Computed values

Stillinger-Weber (force field) run on Hg4Cd3Se2Te5 (R3m) finished: lowest optical phonon at the zone centre (negative if imaginary) = 18.83 cm⁻¹
DFT-HSE06 run on CaAu2In (P4/mmm, tetragonal) finished: volume = 21.9 Å³/atom
MACE-MPA-0 (machine-learned potential) run on Au2CuAl3 (P-3m1, trigonal) finished: lowest optical phonon at the zone centre (negative if imaginary) = 21.15 cm⁻¹
DFT-HSE06 run on Zr2VMo3N6 (P312, trigonal) finished: density of states within about 0.4 eV of the Fermi level = 0.250 states/eV per atom
rev-vdW-DF2 run on TiAg2Zn (I4/mmm) finished: density of states within about 0.2 eV of the Fermi level = 0.515 states/eV per atom, mean Fermi velocity = 4.021 10⁵ m/s
PET-OMat-S+D3(BJ) (machine-learned potential) run on orthorhombic SiS2, -0.5% [100] uniaxial strain finished: volume = 23.7 Å³/atom; vs measured: unstrained SiS2 (Ibam): volume = 24.96 Å³/atom (diffraction)
vdW-DF-cx run on KHBr2 (R-3m, rhombohedral) finished: lowest optical phonon at the zone centre (negative if imaginary) = 55.22 cm⁻¹
PET-OMat-S (machine-learned potential) run on NaAuBaTe2 (P2/c) finished: volume = 37.0 Å³/atom
DFT-HSE06 run on TaAlAg4 (F-43m) finished: density of states within about 0.2 eV of the Fermi level = 0.933 states/eV per atom
optB88-vdW run on Hf2Si3C4Ge (R3m, rhombohedral), under 6 GPa finished: density of states within about 0.2 eV of the Fermi level = 0.290 states/eV per atom
r²SCAN+rVV10 run on Mn3B4 (Immm, orthorhombic) finished: energy of formation = -0.44 eV/atom; vs measured: formation enthalpy = -0.35 eV/atom (orthorhombic, 298 K)
DFT-HSE06 run on ScAgCd2 (Fm-3m, cubic), +0.8% isotropic strain within the (111) plane finished: lowest optical phonon at the zone centre (negative if imaginary) = 96.58 cm⁻¹
optB86b-vdW run on MgZn5S2Se4 (Cm) finished: hole mass (harmonic mean over directions) = 0.336 m_e
DFT-r2SCAN run on K2Mg2AsBi (P4mm, tetragonal) finished: energy of formation = -0.72 eV/atom
DFT-r2SCAN run on Hg6S2TeSe3 (P1, triclinic) finished: energy of formation = -0.23 eV/atom
SevenNet-l3i5 (machine-learned potential) run on TiSi3C4 (Pmm2, orthorhombic) finished: shear modulus (Hill average) = 84.93 GPa, Young's modulus (Hill average) = 220.6 GPa, Poisson's ratio (Hill average) = 0.298, longitudinal speed of sound in a polycrystal = 9.315 km/s, transverse speed of sound in a polycrystal = 4.993 km/s, elastic Debye temperature = 747.0 K